{"compound": "tetragonal Pb2ZrTiO6", "space_group": "P4/mmm", "method": "HSE", "calculated band gap [eV]": 3.59}
{"compound": "MnBr2", "system": "sheet", "method": "r²SCAN", "remark": "not the ground state", "mean distance to the nearest neighbour [Å]": 2.695, "height between the outermost atoms [Å]": 3.017, "lattice constant a [Å]": 3.868, "mean distance from the Mn site to its 6 nearest neighbours [Å]": 2.695}
{"compound": "BaTe2", "space_group": "I4/mcm", "system": "-1% biaxial strain in the (001) plane", "method": "GGA-PBE", "volume [Å³ per atom]": 39.4}
{"compound": "tetragonal EuNi2Ge2", "space_group": "I4/mmm", "system": "-0.5% uniaxial strain along [110]", "method": "SevenNet-l3i5 (machine-learned potential)", "volume [Å³ per atom]": 17.2}
{"compound": "trigonal Cd2Zn6S7Se", "space_group": "P3m1", "system": "+1.6% biaxial strain in the (0001) plane", "method": "PW91", "calculated smallest direct gap [eV]": 1.454}
{"compound": "SnSTe", "system": "two-dimensional crystal", "method": "GGA-PBE", "density of states within about 0.2 eV of the Fermi level [states/eV per atom]": 0.599}
{"compound": "tetragonal LiAuIn2Se4", "space_group": "I-4", "system": "on the lattice of LiAgIn2Se4", "method": "GGA-PBEsol", "mean distance to the nearest neighbour [Å]": 2.558, "mean distance from the Au site to its 4 nearest neighbours [Å]": 2.586}
{"compound": "HgZnTe2", "space_group": "P3m1", "system": "on the lattice of CdZnTe2", "method": "PBE0", "calculated band gap [eV]": 1.30}
{"compound": "tetragonal Fe3Co2Ni", "space_group": "P4/mmm", "system": "+3% uniaxial strain along [001]", "method": "GGA-PBE", "magnetic moment [μB per atom]": 2.03}
{"compound": "PtCuAl4", "space_group": "P4/mmm", "system": "at 6 GPa", "method": "GGA-PBE", "lattice constant a [Å]": 4.143, "lattice constant c [Å]": 5.708, "density [g/cm³]": 6.212, "mean distance to the nearest neighbour [Å]": 2.500, "shortest distance from Al to its first shell of neighbours [Å]": 2.492, "longest distance from Al to its first shell of neighbours [Å]": 2.937}
{"compound": "monoclinic Zr2WMoN4", "space_group": "Cm", "method": "r²SCAN", "volume [Å³ per atom]": 11.1}
{"compound": "Co2PtNiSi4", "space_group": "Pm", "method": "r²SCAN", "mean distance from the Co site to its 10 nearest neighbours [Å]": 2.477}
{"compound": "tetragonal InGa3Al2P6", "space_group": "P-4m2", "method": "PBE0@PBE", "calculated smallest direct gap [eV]": 2.779}
{"compound": "alpha-YbH2", "system": "+1% uniaxial strain along [100]", "method": "GGA-PBEsol", "volume [Å³ per atom]": 10.8, "expt.": "unstrained YbH2 (Pnma): volume 11.78 Å³/atom (diffraction)"}
{"compound": "trigonal GeSi5C6", "space_group": "P3m1", "system": "on the lattice of PbSi5C6", "method": "PBE0", "calculated smallest direct gap [eV]": 4.840}
{"compound": "orthorhombic NbWO4", "space_group": "Cmmm", "system": "-1.2% biaxial strain in the (001) plane", "method": "GGA-PBE", "lattice constant a [Å]": 6.953, "lattice constant b [Å]": 7.016, "lattice constant c [Å]": 2.828, "density [g/cm³]": 8.204, "mean distance to the nearest neighbour [Å]": 1.993, "shortest distance from W to its first shell of neighbours [Å]": 1.959}